Q: What does r²SCAN+D3(BJ) give for zircon-type thorium orthogermanate?
A: The average ε∞ is 3.724, the orientationally averaged refractive index in the long-wavelength limit is 1.930 and the double refraction (ne − no) is 0.075.
Experiment gives it a refractive index of 1.954 (at 589 nm, along c, polarizing microscope).

Q: What does GGA-PBEsol give for SnSi3C4 (P-43m)?
A: The average ε∞ is 8.017, the orientationally averaged refractive index in the long-wavelength limit is 2.831 and the double refraction (ne − no) is 0.000.

Task: estimate the GGA-PBEsol result for InScGeSiO7 (P1).
Answer: average ε∞ 3.708 and orientationally averaged refractive index in the long-wavelength limit 1.925

Q: What does GGA-PBEsol give for Cu2Y4NaKS8 (Amm2) (remark: doubtful)?
A: The average ε∞ is 6.814.

Task: estimate the GGA-PBE result for InAl5P2As3Sb (P1) (remark: doubtful).
Answer: average ε∞ 10.01 and orientationally averaged refractive index in the long-wavelength limit 3.164

Task: estimate the GGA-PBE result for InAlSc2O6 (R3).
Answer: average ε∞ 4.472, orientationally averaged refractive index in the long-wavelength limit 2.115 and double refraction (ne − no) -0.057

Q: What does GGA-PBEsol give for CdMgTe2 (Cm) (remark: doubtful)?
A: The average ε∞ is 7.048 and the orientationally averaged refractive index in the long-wavelength limit is 2.655.

Q: What does GGA-PBE give for TiNiSi (F-43m) (remark: doubtful)?
A: The average ε∞ is 21.66.

Q: What does GGA-PBEsol give for Cd2ZnMg3S3Se3 (P31m)?
A: The average ε∞ is 5.595 and the orientationally averaged refractive index in the long-wavelength limit is 2.365.

Q: What does PBE+D3(BJ) give for stannic fluoride (I4/mmm)?
A: The average ε∞ is 2.450, the orientationally averaged refractive index in the long-wavelength limit is 1.565 and the double refraction (ne − no) is -0.003.

Q: What does GGA-PBE give for ZnCdCl4 (P2/m)?
A: The average ε∞ is 3.502.

Task: estimate the GGA-PBEsol result for GaInO3 (R3c).
Answer: average ε∞ 4.798 and orientationally averaged refractive index in the long-wavelength limit 2.190